First-principles data

beta-InSe (P63/mmc), sheet, 2 layers by DFT (LDA) -> electron affinity 4.8 eV; vs measured: InSe (layered, R3m): electron affinity = 4.45 eV (few layers)
BiSbSe2Te (R3m), sheet, 3 layers by PBE+D3 -> electron affinity 4.8 eV
(0001) hexagonal Si3As3N surface (P63/m), slab thickness = 9.6 Å by DFT (r2SCAN) -> average nearest-neighbor distance ⟨dNN⟩ 2.041 Å, film thickness measured between the outermost atomic centers 8.127 Å, minimum interatomic distance 1.743 Å
CsLiCrO4 (F-43m), (110) surface, 11.6 Å film by PBE0 (remark: doubtful) -> ionisation energy 7.7 eV
monoclinic Sb2SeTe2 (C2/m) by PET-MAD-S 1.6+D3(BJ) (machine-learned potential) (remark: without LO-TO splitting) -> highest-frequency Γ mode without LO–TO splitting 191 cm-1; vs measured: Sb2SeTe2 (rhombohedral tetradymite-type, R-3m): highest zone-centre phonon = 168 cm⁻¹ (300 K, polarised micro-Raman)
(001) monoclinic MnFe2CoNi2 surface (P2/m), slab thickness = 6.1 Å by LDA (VWN) -> electronic density of states near the Fermi level (within about 0.2 eV) 0.896 states/eV per atom, largest atomic spin magnetic moment 3.029 Bohr magnetons
orthorhombic RuCoIrNiSi8 (Pmm2) by DFT-PBEsol -> mass per unit volume 6.362 g/cm³, average nearest-neighbor distance ⟨dNN⟩ 2.335 Å, unit-cell edge length a 3.833 Å, lattice constant b 5.591 Å, unit-cell edge length c 7.741 Å, avg. distance from Co to its 8 NNs 2.311 Å
trigonal ordered In0.5Ga0.5As (P3m1), point defect In_Ga^0, 36-site supercell by hybrid DFT (HSE06) -> theoretical width of the largest electronic gap close to EF 0.610 eV, theoretical E_LUMO − E_HOMO 0.610 eV; vs measured: In0.5Ga0.5As (alloy): band gap = 0.8 eV (polycrystal, 100 K, direct, n = 5e16 to 2.5e18 cm-3, photoconductivity)
(010) orthorhombic WNbO4 surface (Cmmm), slab thickness = 7.0 Å by DFT (r2SCAN) -> theoretical E_gap 0.0 eV
SiSe2 (P3121) by DFT-PBEsol -> static relative permittivity 11
(10-10) trigonal Ta2N surface (P-31m), slab thickness = 18.2 Å by DFT (r2SCAN) -> electronic density of states near the Fermi level (within about 0.2 eV) 0.463 states/eV per atom
monoclinic Hf2CN (C2/m), point defect C_i^0, 32-atom cell, chemical potentials of the pure elements by DFT (r2SCAN) -> defect formation energy 4.6 eV